First-principles data

Compound  Symmetry  Case  measured  Functional  Remark  Result
orthorhombic TiCu  Pmma, no. 51  -  TiCu (P4/nmm): formation enthalpy -22.2 kJ/mol (powder, calorimetry)  rMS-RPBEl  -  formation energy -0.12 eV per atom
trigonal Pb3Ge2Si  P3m1, no. 156  -  -  DFT (PBEsol)  -  volume 31.0 Å³ per atom
rhombohedral Mg3Ga2O6  R3m, no. 160  cell parameters taken from Mg3In2O6  -  GW (G0W0@HSE06)  -  calculated band gap 3.63 eV
MnSnNi10  C2/m  -  -  PBEsol+DMFT  -  largest lasting moment of a d shell in the paramagnet 3.631 μB; largest instantaneous moment of a d shell 3.776 μB
trigonal HfSiCSn  P3m1, no. 156  -  -  LAK  -  calculated band gap 0.00 eV
akimotoite (MgSiO3)  R-3  +1.5% uniaxial strain along [1-100]  unstrained MgSiO3 (R-3): volume 8.75 Å³/atom (diffraction)  PET-MAD-S 1.6 (machine-learned potential)  -  volume 8.8 Å³ per atom
hexagonal KBeSb  P-6m2, no. 187  -  -  hybrid DFT (HSE06)  -  calculated smallest direct gap 1.824 eV; hole mass (harmonic mean over directions) 0.301 m_e
tetragonal BaSr3Cl4I4  I4mm, no. 107  -  -  DFT (r2SCAN)  -  volume 36.9 Å³ per atom
ZrNiCdAl  P-6m2  -  -  r2SCAN+rVV10  -  density of states within about 0.2 eV of the Fermi level 0.393 states/eV per atom
ZrVBr6  P-31m  at 4.5 GPa  -  vdW-DF2  -  largest spin moment on one atom 2.358 μB
trigonal MgYAu2Cd2  P-3m1, no. 164  -  -  DFT (r2SCAN)  -  lowest optical phonon at the zone centre (negative if imaginary) 46.90 cm⁻¹
CaScZn4  Pmmm  -  -  DFT-LDA  -  density of states within about 0.2 eV of the Fermi level 0.560 states/eV per atom
orthorhombic HfZr2Co3Zn3In3  Imm2, no. 44  -  -  DFT (r2SCAN)  -  volume 16.0 Å³ per atom
orthorhombic Al2NP  Pmn2_1, no. 31  under biaxial strain of -1.5% in the (001) plane  -  DFT (r2SCAN)  -  volume 14.3 Å³ per atom
monoclinic SrZnB2O5  C2, no. 5  -  -  evGW@r2SCAN  -  calculated band gap 7.26 eV
KInSi2O6  C2/c  -  -  MACE-MPA-0 (machine-learned potential)  -  formation energy -2.53 eV per atom
orthorhombic MgMoO4  Cmcm, no. 63  -  MgMoO4 (C2/m): volume 13.23 Å³/atom (293 K, diffraction)  rVV10  -  volume 13.3 Å³ per atom
monoclinic AlTaO4  C2/c, no. 15  -  -  HSE03  doubtful  calculated smallest direct gap 5.125 eV
orthorhombic HfTi2V6Mn3  Immm, no. 71  under biaxial strain of -1.2% in the (001) plane  -  hybrid DFT (HSE06)  -  volume 13.3 Å³ per atom
HfZrS2Se2  P1  -  -  DFT-LDA  -  volume 22.2 Å³ per atom
MgCd2ZnSe4  R3m  on the lattice of MgCd2ZnS4  -  hybrid DFT (HSE06)  -  calculated band gap 2.23 eV
tetragonal Zr3CuZn2  P4mm, no. 99  -  -  MACE-MPA-0 (machine-learned potential)  -  lowest optical phonon at the zone centre (negative if imaginary) 72.70 cm⁻¹
tetragonal CaLa2Mg  P4/mmm, no. 123  -  -  DFT (r2SCAN)  -  formation energy -0.02 eV per atom
monoclinic PdAgO2  P2/m, no. 10  -  -  optPBE-vdW  -  volume 13.8 Å³ per atom
tetragonal CoNi4Al5  P4/mmm, no. 123  -  -  hybrid DFT (HSE06)  -  formation energy -0.66 eV per atom
tetragonal CsCa4P2As  P4/mmm, no. 123  -  -  r2SCAN+D3(BJ)  -  volume 34.1 Å³ per atom
tetragonal Ti2PdSi2  P4/mbm, no. 127  -  -  MS-B86bl  -  density of states within about 0.2 eV of the Fermi level 0.501 states/eV per atom
orthorhombic Ti3Fe3Ir3InGa2  Imm2, no. 44  -  -  DFT (r2SCAN)  -  volume 13.7 Å³ per atom
monoclinic POFCl2  P2_1/c, no. 14  -  -  evGW0@PBEsol  -  calculated band gap 9.21 eV
tetragonal ZrGeO4  I4_1/amd, no. 141  under biaxial strain of -1% in the (001) plane  unstrained ZrGeO4 (I41/amd): a = 6.694, c = 6.265 Å (powder, X-ray diffraction)  DFT (r2SCAN)  -  lattice constant a 6.645 Å; lattice constant c 6.319 Å; density 5.424 g/cm³; mean distance to the nearest neighbour 1.800 Å; shortest distance from Ge to its first shell of neighbours 1.739 Å; longest distance from Ge to its first shell of neighbours 1.739 Å
Cs2Na2Cd2Te3Se  C2  -  -  DFT (PBEsol)  -  mean electron effective mass 0.16 electron masses
monoclinic Sn5GeSi3C  Cm, no. 8  under 1 GPa pressure  -  DFT (r2SCAN)  -  volume 24.6 Å³ per atom